{"formula": "Tl2BaSn2Te4", "sg": "C2/m", "case": "+1.5% uniaxial strain along [010]", "xc": "HSE06", "computed smallest direct gap [eV]": 1.162}
{"formula": "ordered BaSe0.75Te0.25", "sg": "I4/mmm, #139", "xc": "HSE06", "computed smallest direct gap [eV]": 2.671}
{"formula": "KRb3Pt2H4", "sg": "P-4m2, #115", "xc": "HSE06", "computed smallest direct gap [eV]": 2.841}
{"formula": "Ba6ZrO8", "sg": "Fm-3m, #225", "xc": "HSEsol", "computed smallest direct gap [eV]": 3.956}
{"formula": "Ta2O5", "sg": "Cmmm, #65", "case": "+1.8% shear strain between [100] and [010]", "xc": "revPBE0", "computed smallest direct gap [eV]": 5.042, "measured": "unstrained Ta2O5 (Amm2): band gap = 4.0 eV (powder, diffuse reflectance)"}
{"formula": "zinc-blende CdS", "case": "+0.5% biaxial strain in the (110) plane", "xc": "HSE06", "computed smallest direct gap [eV]": 1.861, "measured": "unstrained CdS (β, zincblende, F-43m): band gap = 2.5 eV"}
{"formula": "Ba2GeO4", "sg": "I4/mmm, #139", "case": "+2% uniaxial strain along [001], other dimensions held", "xc": "HISS", "computed smallest direct gap [eV]": 5.528, "energy relative to the unstrained cell [meV/atom]": 2.747, "uniaxial stress, positive in tension [GPa]": 2.827}
{"formula": "SrAgI2Br", "sg": "C2", "xc": "GW (G₀W₀@r2SCAN)", "computed smallest direct gap [eV]": 4.619}
{"formula": "Ca2MgSe3", "sg": "Cc", "xc": "HSEsol", "computed smallest direct gap [eV]": 3.774}
{"formula": "Mg3BeN2O", "sg": "P4/mmm, #123", "xc": "evGW0@r2SCAN", "computed smallest direct gap [eV]": 3.353}
{"formula": "CuPt-ordered In0.5Ga0.5P", "sg": "R3m, #160", "xc": "HSE06", "computed smallest direct gap [eV]": 1.516, "measured": "band gap = 1.8 eV (CuPt-ordered, 298 K, approximate, spontaneously ordered sample)"}
{"formula": "Be2Zn3S4Se", "sg": "I-4m2", "xc": "PBE0", "computed smallest direct gap [eV]": 4.565, "shear modulus (Hill average) [GPa]": 43.54, "Young's modulus (Hill average) [GPa]": 110.8, "elastic constant C11 [GPa]": 146.6, "elastic constant C12 [GPa]": 31.96, "elastic constant C13 [GPa]": 62.22}
{"formula": "PbZn4S3Se2", "sg": "C2/m, #12", "xc": "r2SCAN0+SOC", "computed smallest direct gap [eV]": 2.078}
{"formula": "CsRbPdCl4", "sg": "Pmmm, #47", "xc": "LC-ωPBE", "computed smallest direct gap [eV]": 8.931, "shear modulus (Hill average) [GPa]": 6.41, "Young's modulus (Hill average) [GPa]": 16.02, "Poisson's ratio (Hill average)": 0.250, "longitudinal speed of sound in a polycrystal [km/s]": 2.495, "transverse speed of sound in a polycrystal [km/s]": 1.441}
{"formula": "SrMg3S4", "sg": "P4/mmm, #123", "xc": "r²SCAN", "computed smallest direct gap [eV]": 2.962}
{"formula": "ScBiSbInO6", "sg": "R3", "case": "at 2 GPa", "xc": "HSE06", "computed smallest direct gap [eV]": 4.329}
{"formula": "ordered Mg0.5Hg0.5S", "sg": "Pmn21, #31", "xc": "HISS", "computed smallest direct gap [eV]": 3.413, "hole mass (harmonic mean over directions) [m_e]": 0.891, "shear modulus (Hill average) [GPa]": 13.37, "Young's modulus (Hill average) [GPa]": 36.12, "Poisson's ratio (Hill average)": 0.351, "longitudinal speed of sound in a polycrystal [km/s]": 3.295}
{"formula": "GaPSiSe", "sg": "P3m1, #156", "case": "on the lattice of GaPSiS", "xc": "HSE06+D3(BJ)", "computed smallest direct gap [eV]": 2.668}
{"formula": "Li2TlAsSe4", "sg": "I-42m, #121", "case": "on the lattice of Li2TlAsS4", "xc": "HSE06", "computed smallest direct gap [eV]": 1.339}
{"formula": "SrLi2GeS2Se2", "sg": "C2", "case": "+2% biaxial strain in the (001) plane", "xc": "RS-DDH", "computed smallest direct gap [eV]": 3.026}
{"formula": "CH3Cl", "sg": "Cmc21", "xc": "PBEsol+D3(BJ)", "computed smallest direct gap [eV]": 5.595}
{"formula": "CuHg2GaTeS3", "sg": "P1", "xc": "HSE06", "computed smallest direct gap [eV]": 0.858}
{"formula": "TiGeO4", "sg": "Pmn21, #31", "xc": "HISS+SOC", "computed smallest direct gap [eV]": 4.136}
{"formula": "GaAl6BN8", "sg": "F-43m, #216", "case": "at 6 GPa", "xc": "PBEsol", "computed smallest direct gap [eV]": 3.093}